{"compound": "ordered Cd0.5Hg0.5Se", "space_group": "P4/mmm, #123", "method": "HSEsol", "lowest optical phonon at the zone centre (negative if imaginary) [cm⁻¹]": 40.46}
{"compound": "In6GaP3As4", "space_group": "R3m, #160", "method": "SCAN", "remark": "doubtful: the gap is so narrow that the bands may be crossed or inverted", "computed smallest direct gap [eV]": 0.140}
{"compound": "InGaPSb", "space_group": "Pmm2, #25", "system": "ε_biax = +3% in the (100) plane, all other strains zero", "method": "DFT-r2SCAN", "energy relative to the unstrained cell [meV/atom]": 20.33, "mean in-plane stress, positive in tension [GPa]": 3.838}
{"compound": "TiNi4Au", "space_group": "F-43m, #216", "method": "r2SCAN-L", "computed band gap [eV]": 0.00}
{"compound": "NiAu2Si", "space_group": "I-4m2, #119", "method": "DFT-PBEsol", "density of states within about 0.2 eV of the Fermi level [states/eV per atom]": 0.496, "mean Fermi velocity [10⁵ m/s]": 4.169}
{"compound": "NaCa2PO", "space_group": "P4/mmm, #123", "method": "DFT-HSE06", "formation energy [eV/atom]": -1.68}
{"compound": "CuAu-I ordered In0.5Ga0.5As", "measured": "In0.5Ga0.5As (alloy, F-43m): thermal conductivity = 0.05 W/(cm K) (polycrystal, lattice part, minimum of the alloy series)", "method": "PET-OMAD-S (machine-learned potential)", "mean lattice thermal conductivity at 300 K [W/(m K)]": 15.81, "lattice thermal conductivity across the c axis at 300 K [W/(m K)]": 16.39, "lattice thermal conductivity along the c axis at 300 K [W/(m K)]": 14.65, "mean lattice thermal conductivity at 300 K with a single isotope of each element [W/(m K)]": 15.87}
{"compound": "Sr2AsCl", "space_group": "R-3m", "system": "+3% biaxial strain in the (0001) plane", "method": "PBEsol+D3", "volume [Å³/atom]": 30.0}
{"compound": "GaBP2", "space_group": "R3m, #160", "system": "uniaxial strain ∥ [1-100]: +1.5%", "method": "r2SCAN+D3(BJ)", "lattice constant c [Å]": 17.51, "density [g/cm³]": 3.752, "mean distance to the nearest neighbour [Å]": 2.069, "shortest distance from P to its first shell of neighbours [Å]": 1.955, "longest distance from P to its first shell of neighbours [Å]": 2.327, "mean transverse strain [%]": -0.249}
{"compound": "PtCuAl6", "space_group": "P4/mmm, #123", "method": "EAM (force field)", "remark": "without LO-TO splitting", "highest zone-center phonon frequency [cm-1]": 308}
{"compound": "La3BiSe3", "space_group": "C2/m, #12", "method": "SevenNet-l3i5+D3(BJ) (machine-learned potential)", "volume [Å³/atom]": 35.2}
{"compound": "NbWV2Si4", "space_group": "Pmm2, #25", "method": "DFT-r2SCAN", "density [g/cm³]": 7.165, "mean distance to the nearest neighbour [Å]": 2.521, "lattice constant a [Å]": 3.091, "lattice constant b [Å]": 7.689, "lattice constant c [Å]": 4.787, "mean distance from the V site to its 12 nearest neighbours [Å]": 2.716}
{"compound": "Sc3C2", "space_group": "R-3m", "method": "DFT-r2SCAN", "volume [Å³/atom]": 16.8}
{"compound": "TiRu4Al3", "space_group": "I4/mmm, #139", "method": "MACE-MPA-0 (machine-learned potential)", "lowest optical phonon at the zone centre (negative if imaginary) [cm⁻¹]": 133.5}
{"compound": "ordered MgS0.5Se0.5", "space_group": "R-3m, #166", "system": "+0.5% (0001) biaxial strain", "method": "RS-DDH", "computed band gap [eV]": 3.12}
{"compound": "Lu2Sn2O7", "space_group": "C2/m, #12", "method": "DFT-PBEsol", "mean electron effective mass [m_e]": 0.38}
{"compound": "CaIn2P2", "space_group": "R-3m, #166", "method": "vdW-DF-cx", "remark": "doubtful: it includes the strain energy of another functional's geometry", "formation energy [eV/atom]": -0.61}
{"compound": "D022 NbAl3", "method": "HSEsol", "volume [Å³/atom]": 15.5}
{"compound": "Pd5Sn7", "space_group": "I4mm, #107", "method": "vdW-DF", "density of states within about 0.4 eV of the Fermi level [states/eV per atom]": 0.389}
{"compound": "MgLa2", "space_group": "C2/c, #15", "method": "optB88-vdW", "remark": "doubtful: it includes the strain energy of another functional's geometry", "formation energy [eV/atom]": -0.01}
{"compound": "Ba2CoAuN", "space_group": "P4/mmm, #123", "method": "PET-OMat-S (machine-learned potential)", "lowest optical phonon at the zone centre (negative if imaginary) [cm⁻¹]": 44.98}
{"compound": "Ta5Co", "space_group": "C2/m, #12", "method": "DFT-PBEsol", "bulk modulus [GPa]": 218}
{"compound": "WCr2O8", "space_group": "P-3m1, #164", "system": "constrained to the WMo2O8 lattice", "method": "r2SCAN+rVV10", "remark": "doubtful", "mean distance to the nearest neighbour [Å]": 1.688, "mean distance from the Cr site to its 4 nearest neighbours [Å]": 1.687}
{"compound": "NiAs-type MgO", "measured": "MgO (Fm-3m): volume = 9.34 Å³/atom (296 K, diffraction)", "method": "rigid-ion Morse (force field)", "volume [Å³/atom]": 9.7}
{"compound": "SrRuIrSi2", "space_group": "I-4m2, #119", "method": "DFT-r2SCAN", "density of states within about 0.2 eV of the Fermi level [states/eV per atom]": 0.419, "Drude plasma energy (mean over directions) [eV]": 3.960, "Drude plasma energy (in the basal plane) [eV]": 3.452, "Drude plasma energy (along c) [eV]": 4.817, "resistivity times mean free path, ρλ (mean over directions) [10⁻¹⁶ Ω m²]": 16.87, "resistivity times mean free path, ρλ (in the basal plane) [10⁻¹⁶ Ω m²]": 21.18}
{"compound": "MnZn3Se4", "space_group": "P-42m, #111", "method": "N12", "net magnetic moment [μB/atom]": 0.00}
{"compound": "Ca2ScS3", "space_group": "P-3m1, #164", "method": "PET-OMat-S (machine-learned potential)", "formation energy [eV/atom]": -2.03}
{"compound": "Sc4N2O3", "space_group": "C2/m", "method": "DFT-PBEsol", "volume [Å³/atom]": 12.2}
{"compound": "HfZr3CN3", "space_group": "P3m1, #156", "method": "SevenNet-l3i5 (machine-learned potential)", "volume [Å³/atom]": 12.4}
{"compound": "NbRu2Al", "space_group": "Fm-3m", "system": "+0.5% uniaxial strain along [111]", "measured": "unstrained NbRu2Al (Fm-3m): volume = 14.43 Å³/atom (diffraction)", "method": "MS1", "volume [Å³/atom]": 14.6}
{"compound": "Zr3Pd4Sb4", "space_group": "I-42m", "method": "DFT-r2SCAN", "remark": "without LO-TO splitting", "highest zone-center phonon frequency [cm-1]": 219}
{"compound": "K2Ag2ThS4", "space_group": "C2/m, #12", "system": "uniaxial strain ∥ [100]: -1.6%", "method": "DFT-HSE06", "volume [Å³/atom]": 25.3}